First-principles data

At the DFT-PBEsol level, a neutral missing sulfur atom (site 3 of 3) in Gd$_3$CoAlS$_7$ in #173 (24-atom simulation cell) shows a cell spin magnetic moment of 44 Bohr magnetons and a highest spin moment of any atom of 6.907 Bohr magnetons.
According to DFT-HSE06, the (100) surface of InGa3Al2As6 in C2 (6.1 Å film) has an IP of 5.59 eV.
According to DFT-PBEsol, the (001) facet of Cd$_2$CuP$_2$O$_8$ in #2 (d$_{slab}$ = 6.5 Å) has a surface energy γ of 0.34 J m-2.
According to DFT-HSE06, Mg$_2$PN$_3$ in #36 has an a of 9.708 Å, a b of 5.645 Å and a cell length c of 4.705 Å. In the lab, Mg2PN3 (Cmc21) shows a = 9.759, b = 5.635, c = 4.743 Å (diffraction, on the paper's own axes).
At the DFT-PBEsol level, the (010) facet of YMoN$_3$ in #40 (d$_{slab}$ = 14.4 Å) shows an electron affinity of 3.67 eV.
At the r²SCAN+D3(BJ)-ATM level, the (10-10) surface of Zr2Sn in P63/mmc (8.7 Å film) shows a WF of 3.96 eV.
At the BEEF-vdW level, Fe$_2$CrCSn in #123 (remark: doubtful: it includes the strain energy of another functional's geometry) shows an enthalpy of formation of 0.08 eV per atom.
According to DFT-PBEsol, the (100) surface of LaCoIrGe2 in I-4m2 (4.1 Å film) has a density of electronic states g(E) within roughly 0.2 eV on either side of the Fermi level of 0.779 states/eV per atom.
According to DFT-PBEsol, Nb2MoAl3N6 in P3m1 has a density of electronic states g(E) within roughly 0.4 eV on either side of the Fermi level of 0.506 states/eV per atom.
At the DFT-HSE06 level, the (010) surface of CsRb2LaF6 in C2/m (10.5 Å film) shows an electron affinity of 1.69 eV.
According to HSEsol, the (10-10) facet of Bi$_2$SbTe in #166 (d$_{slab}$ = 8.0 Å) (remark: doubtful: it includes the strain energy of another functional's geometry) has a surface energy γ of 0.35 J m-2.
At the DFT-HSE06 level, Si substituting for Ga in Co2Ga2Sn in P-3m1 (16.7% Si) shows a density of electronic states g(E) within roughly 0.4 eV on either side of the Fermi level of 0.406 states/eV per atom.
At the DFT (LDA) level, the (110) facet of Li$_2$CaI$_4$ in #12 (d$_{slab}$ = 13.0 Å) shows a calculated minimum direct energy gap of 3.706 eV.
According to DD-PBE0, arsenic incorporated on the sulfur sublattice (next to 2 Hf and 1 Sn) in HfSnS$_4$ in #12 (substitution level 1/24) has a calculated maximum gap around the Fermi energy of 0.530 eV, a calculated energy gap between occupied and unoccupied states of 0.530 eV, a cell spin magnetic moment of 1.002 Bohr magnetons and a highest spin moment of any atom of 0.324 Bohr magnetons.
At the WC level, the (110) facet of RuCo$_4$Ni in #38 (d$_{slab}$ = 4.3 Å) (remark: doubtful: it includes the strain energy of another functional's geometry) shows a surface energy γ of 3.31 J m-2.
At the r²SCAN+D3(BJ) level, a two-dimensional (2D) nanosheet of Ta$_2$NbMo$_2$S$_{10}$ in #8 (2-layer stack) shows a cleavage energy E$_{cl}$ of 0.49 J m-2.